| Compound | Space group | Case | Theory | Remark | Result | experiment |
|---|---|---|---|---|---|---|
| CaCl6Mn | C2, #5 | - | HSE06 | - | largest spin moment on one atom 3.299 μB | - |
| F6MnV | R-3, #148 | - | MVS | - | largest spin moment on one atom 4.484 μB | - |
| NiSnF6 | R-3 | -3% uniaxial strain along [0001], other dimensions held | vdW-DF-C09 | doubtful: it relaxed to a cell whose proportions differ from the given one's by over 8% | largest spin moment on one atom 1.657 μB; energy relative to the unstrained cell 3.832 meV/atom; uniaxial stress, positive in tension -3.558 GPa | - |
| B2FeInO6 | R-3, #148 | - | DSH | not the ground state | largest spin moment on one atom 4.434 μB | - |
| B2FeO4 | C2/c, #15 | - | r²SCAN | not the ground state | largest spin moment on one atom 3.617 μB | - |
| BrCaCl5Mn | P1, #1 | - | HSE06 | - | largest spin moment on one atom 3.360 μB | - |
| CdMn4Se4Te | Cm, #8 | in the unit cell of CdZn4Se4Te | HSE06 | - | largest spin moment on one atom 4.492 μB | - |
| SrMn2As2 | I4/mmm | at 0.5 GPa | GGA-PBEsol | - | largest spin moment on one atom 3.062 μB | SrMn2As2 (trigonal CaAl2Si2-type, P-3m1) at ambient pressure: ordered moment = 3.6 μB (for Mn, neutron diffraction) |
| I4MgV | P2/m, #10 | - | r²SCAN+D3(BJ)-ATM | - | largest spin moment on one atom 2.796 μB | - |
| CFeN2 | R-3m, #166 | in the unit cell of MnCN2 | r²SCAN+rVV10 | - | largest spin moment on one atom 3.558 μB | - |
| FeLa2O6Ti | P2_1/c, #14 | - | r²SCAN+rVV10 | - | largest spin moment on one atom 3.529 μB | - |
| BaCo2F6 | P-31m, #162 | under uniaxial strain of +2.4% in the [11-20] direction | GGA-PBEsol | - | largest spin moment on one atom 2.626 μB; energy relative to the unstrained cell 0.925 meV/atom; uniaxial stress, positive in tension 0.841 GPa | - |
| Cl3FrMn | P6_3/mmc, #194 | - | MGGAC | not the ground state | largest spin moment on one atom 4.577 μB | - |
| BrSeV | P2_1/m, #11 | 4 GPa | r²SCAN+D3(BJ) | - | largest spin moment on one atom 1.932 μB | - |
| CaF6VZn | P312, #149 | under biaxial strain of +3.6% in the (0001) plane | LDA+U | - | largest spin moment on one atom 2.636 μB | - |
| Br4FeLi | I-4, #82 | - | PBEsol+U | - | largest spin moment on one atom 3.881 μB | - |
| MnPd2PtO6 | Cmmm | - | HISS | - | largest spin moment on one atom 4.498 μB | - |
| CsLiMnTe2 | I-4m2, #119 | under biaxial strain of +1.6% in the (001) plane | PBEsol+U | not the ground state | largest spin moment on one atom 4.540 μB | - |
| O4RuTa | I4_1md, #109 | - | N12-SX | - | largest spin moment on one atom 0.821 μB | - |
| MnO6SeSr2 | I4/m, #87 | in the unit cell of Sr2MnTeO6 | GGA-PBEsol | - | largest spin moment on one atom 2.655 μB | - |
| hexagonal Gd2O3 | P-3m1 | +2.25% shear strain between [1-100] and [0001] | GGA-PBEsol | - | largest spin moment on one atom 6.838 μB; energy relative to the unstrained cell 1.734 meV/atom; shear stress 1.787 GPa | - |
| CaCr4MnSe8 | F-43m, #216 | - | WC | - | largest spin moment on one atom 4.178 μB | - |
| Mg2O3V | Immm, #71 | - | LAK | - | largest spin moment on one atom 2.541 μB | - |
| MnPtO4 | P-1 | - | MS0 | - | largest spin moment on one atom 2.841 μB | - |
| ordered Mo0.5W0.5O2 | P4/mmm, #123 | - | PBEsol+SOC | doubtful: a missing or small moment may come from starting with too little spin, or none | largest spin moment on one atom 0.021 μB | - |
| CdI2-type I2V | P-3m1, #164 | - | LDA | - | largest spin moment on one atom 3.005 μB | - |
| Ni4O8SiSn | F-43m, #216 | 2 GPa | vdW-DF | - | largest spin moment on one atom 1.567 μB | - |
| AsF6O2Pt | Cmmm, #65 | - | HSE06+D3(BJ) | - | largest spin moment on one atom 0.446 μB | - |
| AgBr4CoCu | I-4, #82 | uniaxial [110] strain of +3%, laterally clamped | LDA+U | - | largest spin moment on one atom 2.629 μB | - |
| CsFe2O4Rb3 | Amm2, #38 | - | r²SCAN | doubtful: two programs disagree under PBEsol | largest spin moment on one atom 3.102 μB | - |
| CaMnO8S2 | C2/m, #12 | - | r²SCAN | - | largest spin moment on one atom 4.388 μB | - |
| Ba2SrRuO6 | I4/m | - | HSE06 | not the ground state | largest spin moment on one atom 1.178 μB | - |